- EuCo₃Sn₂ in P6/mmm: PBE+U heat of formation -0.06 eV/atom
- Ca₃NF₃ in Pm3̄m: DFT (PBEsol) heat of formation -2.89 eV/atom
- YGaO3 in P63/mmc: MACE-MPA-0 (machine-learned potential) heat of formation -2.87 eV/atom
- Ni₆CSn₂ in P6̄2m: DFT (PBE) heat of formation 0.05 eV/atom
- GaAl₂Sb₂As in Cm: DFT (PBEsol) heat of formation -0.18 eV/atom
- Sr2TiBiO6 in P4/mmm: DFT-LDA heat of formation -2.69 eV/atom
- Pd₂In₃Al in Cmmm: DFT (PBEsol) heat of formation -0.43 eV/atom
- Mn₃Fe₄Co in C2/m: DFT (PBEsol) heat of formation 0.07 eV/atom
- Hf₃Ti₂CrN₆ in Pm: PET-OMat-S (machine-learned potential) heat of formation -1.55 eV/atom
- NaZnHCl₂ in Pmmm: DFT (PBEsol) heat of formation -0.97 eV/atom
- Li₂GeMoS₆ in R3: DFT (PBE) (remark: doubtful: it includes the strain energy of another functional's geometry) heat of formation -0.56 eV/atom
- Pb2TiRuO6 in P4/mmm: rVV10 heat of formation -1.82 eV/atom
- SnGeBiSb3Te8 in Pm: DFT (PBE) heat of formation -0.03 eV/atom
- Cu₂ZnHfS₄ in I4̄: PET-OMAD-S (machine-learned potential) heat of formation -0.81 eV/atom
- Ag3Ni3Sn2 in P-4m2: DFT (PBEsol) heat of formation -0.04 eV/atom
- W₃MoO₁₂ in P4/mmm: DFT (PBEsol) (remark: doubtful: it includes the strain energy of another functional's geometry) heat of formation -2.09 eV/atom
- BN in P63/mmc, started as NiAs type: rev-vdW-DF2 heat of formation 0.40 eV/atom; vs measured: BN (hexagonal, P63/mmc): formation enthalpy = -254.4 kJ/mol, or -1.318 eV/atom (298 K)
- SnGeSi₆ in Cm, Cm order with 67% unlike pairs: MS2 (remark: doubtful: it includes the strain energy of another functional's geometry) heat of formation 0.11 eV/atom
- V₁₃Ni₃ in P4/mmm: MACE-MPA-0 (machine-learned potential) heat of formation -0.07 eV/atom
- TaNb₃C₂N₂ in Pm: DFT (PBEsol) heat of formation -0.84 eV/atom
- Ba₂ZrNbO₆ in P4/mmm, started as P4mm: MACE-MPA-0 (machine-learned potential) heat of formation -3.13 eV/atom
- CsTlAs₂F₁₂ in P1̄: MS2 (remark: doubtful: it includes the strain energy of another functional's geometry) heat of formation -2.19 eV/atom
- Ag₉InSbBi in P3m1: PW91 (remark: doubtful: it includes the strain energy of another functional's geometry) heat of formation 0.03 eV/atom
- In₅GaP₅Sb in P3m1: PET-MAD-S 1.6 (machine-learned potential) heat of formation -0.31 eV/atom
- TaWMo2P4 in Pmm2: PET-MAD-S 1.6 (machine-learned potential) heat of formation -0.68 eV/atom
- AgCu3Ni2Sn2 in Pmm2: PET-OMat-S (machine-learned potential) heat of formation 0.01 eV/atom
- Al3Co in Imm2: WC heat of formation -0.23 eV/atom; vs measured: Al3Co (phase not stated): formation enthalpy = -36.4 kcal/mol (298 K)
- RuNiAl₄ in R3̄m: r2SCAN meta-GGA heat of formation -0.40 eV/atom
- NiAgIr₂ in P4mm: r2SCAN meta-GGA heat of formation 0.18 eV/atom
- MnTe in P63/mmc: DFT (PBEsol) heat of formation -0.06 eV/atom; vs measured: formation enthalpy = -108.7 kJ/mol (powder, 298 K, EMF with liquid electrolyte)
- In₂TeSe in P6₃mc: rev-vdW-DF2 heat of formation -0.37 eV/atom
- WMoSe₄ in P6̄m2: SevenNet-l3i5 (machine-learned potential) (remark: doubtful: it includes the strain energy of another functional's geometry) heat of formation -0.60 eV/atom